{"compound": "Ge3N4", "space_group": "I-43d", "system": "B-for-Ge substitution (B_Ge), on 1 of 12 sublattice sites", "method": "revPBE", "net spin moment of the cell [μB]": 1, "largest spin moment on one atom [μB]": 0.040}
{"compound": "L12 Pt3Zn(111) surface", "space_group": "Pm-3m", "system": "8.9-Å-thick slab", "method": "DFT-PBE", "density of states within about 0.2 eV of the Fermi level [states/eV per atom]": 0.950}
{"compound": "TiAl4", "space_group": "C2/m", "method": "PET-OMAD-S (machine-learned potential)", "volume [Å³ per atom]": 16}
{"compound": "gamma-InSe", "system": "2D sheet, 2-layer slab", "experimental value": "InSe (layered, R3m): electron affinity = 4.45 eV (few layers)", "method": "r2SCAN+D3(BJ)", "electron affinity [eV]": 4.5}